[rev-vdW-DF2] B1 BaSe, at 4 GPa: volume per atom = 33.0 Å3/atom [measured: BaSe (Fm-3m) at ambient pressure: volume = 35.94 Å³/atom (diffraction)]
[Stillinger-Weber (force field)] zinc-blende CdS, +2% biaxial strain in the (111) plane: volume per atom = 25.6 Å3/atom [measured: unstrained CdS (F-43m): volume = 24.81 Å³/atom (diffraction)]
[LDA] zinc-blende Si0.5Ge0.5 (F-43m): volume per atom = 20.6 Å3/atom
[PET-OMat-S (machine-learned potential)] Al1 Nb1 Rh1 Ru1 (P4mm): volume per atom = 14.9 Å3/atom
[PBE+D3(BJ)] Ca1 O4 Zn3 (P-43m): volume per atom = 13.2 Å3/atom
[PBEsol] Cd1 Hg1 Te3 Zn1 (P3m1): volume per atom = 32.2 Å3/atom
[LAK] gamma TiAl: volume per atom = 16.4 Å3/atom
[LDA] ε-HfH2 (I4/mmm), -0.8% biaxial strain in the (001) plane: volume per atom = 8.2 Å3/atom [measured: unstrained HfH2 (I4/mmm): volume = 8.77 Å³/atom (diffraction)]